Simulation summary

As measured, TiO (C2/m) has a volume of 10.80 Å³/atom (diffraction). monoclinic TiO was studied in SCAN, where its volume equals 10.7 Å^3/atom.
Within PET-OMAD-S (machine-learned potential), ZnSn3 (P63/mmc) is found to have a volume of 23.8 Å^3/atom.
Ni₂GeSi (Pmn2₁, no. 31) ([010] axis strained uniaxially by +2%) was studied in DFT-PBEsol, where its volume equals 12.5 Å^3/atom.
Within DFT-PBEsol, Ti4In2CO (P-3m1) (-1.5% biaxial strain in the (0001) plane) is found to have a volume of 14.1 Å^3/atom.
Measurements on unstrained LaSO (Cmce) find a volume of 19.43 Å³/atom (diffraction). Within DFT-PBEsol, LaSO (Cmce, no. 64) (biaxial ε_∥ = -1.5%, (001) plane) is found to have a volume of 18.6 Å^3/atom.
Experiment gives unstrained Pt3Ga (P4/mbm) a volume of 14.76 Å³/atom (diffraction). Within PET-OMat-S (machine-learned potential), L12 Pt₃Ga ([111] axis strained uniaxially by +0.75%) is found to have a volume of 15.3 Å^3/atom.
Within DFT-PBE, KScO₂ (R3̄m, no. 166) (biaxial ε_∥ = -0.8%, (0001) plane) is found to have a volume of 13.9 Å^3/atom.
Within DFT-PBE, La5YO9 (P3m1) (-2.4% biaxial strain in the (0001) plane) is found to have a volume of 15.8 Å^3/atom.
When MgCl2 (P-3m1) is measured, the volume is 22.68 Å³/atom (diffraction). Within rev-vdW-DF2, β-MgCl₂ (P3̄m1, no. 164) is found to have a volume of 22.1 Å^3/atom.
As measured, Al (Fm-3m) has a volume of 16.60 Å³/atom (diffraction). Within DFT-PBEsol, Al (Fm-3m) is found to have a volume of 16.1 Å^3/atom.
Ca₄NSbBr₂ (I4̄m2, no. 119) (pressurized to 3 GPa) was studied in DFT-PBEsol, where its volume equals 24.3 Å^3/atom.
BaCaHfZrO6 (I-4) (+0.5% biaxial strain in the (100) plane) was studied in DFT-PBEsol, where its volume equals 13.7 Å^3/atom.